Simulation summary

Task: estimate the vdW-DF2 result for B1 PbSe (at 2 GPa).
Answer: volume 31.9 Å³/atom
Experimentally, PbSe (Fm-3m) at ambient pressure has a volume of 28.71 Å³/atom (diffraction).